Simulation summary

r²SCAN predicts that Ga2Cd3AgY3 (P-62m, no. 189) has a NN Cd–Ga separation of 2.79 Å, a NN Ag–Cd separation of 2.84 Å and a NN Y–Ag separation of 3.07 Å. r2SCAN+rVV10 gives Rb2AgGdCl6 (Fm-3m) an average Bader charge of Rb of 0.90 e, an average Bader charge of Ag of 0.65 e, an average Bader charge of Gd of 2.06 e and an average Bader charge of Cl of -0.75 e. r²SCAN predicts that Hf4C2N (C2/m) has a volume-normalised absorption cross-section of a small spherical particle in water over 400–700 nm of 16 μm²/μm³ and a volume-normalised absorption cross-section of a small spherical particle in water over 700–1350 nm of 7.3 μm²/μm³. r²SCAN predicts that Ga6RhCa (P4/mmm, no. 123) has an ε2^inter(3 eV) of 14 and an ε2^inter(5 eV) of 7.6. r2SCAN+rVV10 gives α-ZnC2O4·2H2O a convex hull distance ΔE_hull of 36 meV/atom, an E_coh of 4.59 eV atom⁻¹ and a crystallographic density Dx of 2.72 g/cm3. r²SCAN gives Cu3MgScSe4 (P-43m) an effective mass of electrons of 0.34 mₑ. r2SCAN+rVV10 predicts that PuCdRbTe3 (Cmcm, no. 63) has a c-axis hole mass mh,c of 0.33 mₑ, a hole mass along the a-axis of 0.85 mₑ and a mh* (∥ b) of 1.5 mₑ. r²SCAN predicts that Rh2Ni2W (C2/m, no. 12) has a local magnetic moment on W of -0.03 Bohr magnetons, a local magnetic moment on Ni of 0.43 Bohr magnetons and a local magnetic moment on Rh of 0.20 Bohr magnetons. r2SCAN+U gives CuZn11Mo12O48 (P1) a zz component of the Cu electric-field-gradient tensor in its principal axis system of -18.6 ×10²¹ V/m², a η of the EFG at Cu of 0.51, a modulus of the copper nuclear quadrupole coupling e²Qq/h of 98.9 MHz and a highest zero-field quadrupole resonance frequency of the Cu nuclei of 51.5 MHz. r²SCAN predicts that IrAuS2 (R-3m, no. 166) has an electron density-of-states effective mass of 1.4 mₑ, a conduction-band effective DOS at 300 K of 4.2e+19 cm⁻³, a ΔE to next CB of 1.95 eV, a hole effective mass of 0.71 mₑ, a hole density-of-states effective mass of 2.8 mₑ and a hole effective density of states (Nv) at 300 K of 1.2e+20 cm⁻³. r²SCAN predicts that Zn2Cu3La (Cmmm, no. 65) has a g(EF) of 0.52 per eV per atom. r²SCAN predicts that Al6IrBa (P4/mmm, no. 123) has an average Bader charge of Ba of 1.07 e, an average Bader charge of Ir of -4.40 e and an average Bader charge of Al of 0.56 e. HSE gives SnTe3 (P4/nmm, no. 129) a calculated band gap of 0.00 eV. r²SCAN predicts that PdNi4Sc (F-43m, no. 216) has a local magnetic moment on Sc of -0.09 Bohr magnetons, a local magnetic moment on Ni of 0.52 Bohr magnetons and a local magnetic moment on Pd of 0.07 Bohr magnetons. r2SCAN+rVV10 gives K3Ca2PaS6 (C2/m) a zz component of the Ca electric-field-gradient tensor in its principal axis system of 0.94 ×10²¹ V/m², a η of the EFG at Ca of 0.09, a modulus of the calcium nuclear quadrupole coupling e²Qq/h of 0.932 MHz, a highest zero-field quadrupole resonance frequency of the Ca nuclei of 0.200 MHz, a zz component of the Pa electric-field-gradient tensor in its principal axis system of 8.27 ×10²¹ V/m² and a η of the EFG at Pa of 0.03. r²SCAN gives TlLa2Ge2 (P4/mbm, no. 127) a color coordinate L* of 77, a color coordinate a* of 2, a CIELAB yellow-blue coordinate b* of 2 and a CIE 1976 a,b chroma of 3. r²SCAN predicts that La2Ni3ZnGe4 (P-4m2) has a volume-normalised absorption cross-section of a small spherical particle in water over 400–700 nm of 16 μm²/μm³ and a volume-normalised absorption cross-section of a small spherical particle in water over 700–1350 nm of 8.1 μm²/μm³. r²SCAN predicts that Cu2AsSe2S (Cmc21) has an average volume per atom of 22.0 Å^3/atom. r²SCAN gives Ga2PtTi3 (P4/mmm, no. 123) a Ti 3d electron count per atom (filled states) of 2.9, an occupied Ti 3d band center relative to the Fermi level of -1.80 eV, a Pt 5d electron count per atom (filled states) of 8.9, an occupied Pt 5d band center relative to the Fermi level of -4.17 eV, a Ga 4s electron count per atom (filled states) of 1.1 and an occupied Ga 4s band center relative to the Fermi level of -6.97 eV. HSE predicts that BaSrAuSb (F-43m) has a calculated band gap of 0.91 eV. r²SCAN predicts that AlCuPd2 (P4/mmm, no. 123) has a bulk elastic modulus of 176 GPa. r²SCAN gives CoBa4I2O12 (R-3m, no. 166) a largest magnetic moment from the spin density integrated over an atomic sphere of 2.56 Bohr magnetons. r²SCAN gives cristobalite-type BAsO4 (I-4) a band-gap shift per unit pressure of 28.0 meV/GPa, a calculated bandgap volume deformation potential αV of -1.56 eV and a K of 55.7 GPa. When it is measured, the bulk modulus is 49 GPa (powder, high-pressure X-ray diffraction). r²SCAN predicts that Pt6MnMo (P4/mmm, no. 123) has a d(log moment)/d(log volume) of 0.24 and a K of 250 GPa.